MACE-MPA-0 (machine-learned potential) gives In2Sb7 (#162) a volume of 29.2 Å³/atom. In experiments on SZn (8-layer polytype, P63mc) at ambient pressure, the volume is 19.71 Å³/atom (diffraction). PBEsol predicts that SZn (#156) (at 6 GPa) has a volume of 18.0 Å³/atom. r2SCAN+D3(BJ) predicts that Kr (#166) has a volume of 46.3 Å³/atom. PBEsol predicts that AgNiF4 (P21/c) (spins parallel) has a volume of 11.9 Å³/atom.